Compound & Space group & System & experimental value & Theory & Remark & Calculated E$_{gap}$ [eV] \\
\hline
TiSnS2Se2 & Imm2 & - & - & DFT (PBEsol) & - & 0.00 \\
NiAs-type titanium arsenide & P6$_3$/mmc, #194 & +1.5% [11$\bar{2}$0]/[1$\bar{1}$00] shear strain & - & HSE12s & - & 0.00 \\
Cd$_3$Ga$_3$Sb$_3$SeS$_2$ & Cm, #8 & - & - & DFT (PBEsol) & doubtful: the gap is so narrow that the bands may be crossed or inverted & 0.09 \\
Si7C & Pmm2 & -2.4% uniaxial strain along [010] & - & GFN1-xTB (tight binding) & - & 0.00 \\
CaAg$_2$Sn$_3$ & P6/mmm, #191 & - & - & MS-PBEl & - & 0.00 \\
In$_4$BP$_2$Sb$_3$ & R3m, #160 & - & - & hybrid DFT (HSE06) & - & 0.00 \\
MgZnO$_2$ & R3m, #160 & under 2 GPa & MgZnO2 (alloy, P63mc): band gap = 4.5 eV (film) & GLLB-SC & - & 3.91 \\
BaLaCoSe$_4$ & I4mm, #107 & - & - & hybrid DFT (HSE06) & - & 0.00 \\
cubic BZO & - & under uniaxial strain of -1% in the [001] direction & unstrained BaZrO3 (cubic perovskite, Pm-3m): band gap = 5.3 eV & DFT (LDA) & - & 3.07 \\
ZnBiI & Cmcm, #63 & lattice fixed to that of ZnSbI & - & HSE06+D3(BJ) & - & 0.51 \\
InSbSeTe$_2$ & C2/m, #12 & under uniaxial strain of +3% in the [010] direction & - & BEEF-vdW & - & 0.18 \\
B$_2$NP & Pmn2$_1$, #31 & - & - & PBE0 & - & 2.00 \\
RuPdNi$_2$ & P4/mmm, #123 & lattice fixed to that of MnPdNi$_2$ & - & HISS & - & 0.00 \\
SbTeS$_2$ & P1, #1 & lattice fixed to that of AsTeS$_2$ & - & optB86b-vdW & - & 0.49 \\
PdNiSi$_2$ & P4/mmm, #123 & - & - & HISS & - & 0.00 \\
Lu$_2$Sc$_2$S$_4$BrCl$_3$ & Fmm2, #42 & - & - & DFT (r2SCAN) & - & 2.49 \\
Au$_3$NbTe$_4$ & P$\bar{4}$3m, #215 & (110)-plane biaxial strain: -1% & - & TM & - & 0.99 \\
AlSi2HS & P3m1 & on the lattice of GaSi2HS & - & r2SCAN+rVV10 & - & 1.40 \\
sodium gallate & I$\bar{4}$2d, #122 & (100)-plane biaxial strain: -1% & - & DFT (r2SCAN) & - & 3.48 \\
Mg2ZrS2O2 & Cm & - & - & r2SCAN+D3(BJ)-ATM & - & 2.63 \\
MgPd$_2$Zn$_3$ & P6/mmm, #191 & - & - & r2SCAN+rVV10 & - & 0.00 \\
Zn$_2$SeS & P$\bar{4}$m2, #115 & 2/2 superlattice & - & DFT (r2SCAN) & - & 2.18 \\
Cu2GeS2Se & Imm2 & +1% biaxial strain in the (001) plane, other dimensions held & - & hybrid DFT (HSE06) & doubtful & 0.69 \\
AlB$_2$N$_3$ & Cmc2$_1$, #36 & - & - & hybrid DFT (HSE06) & - & 5.77 \\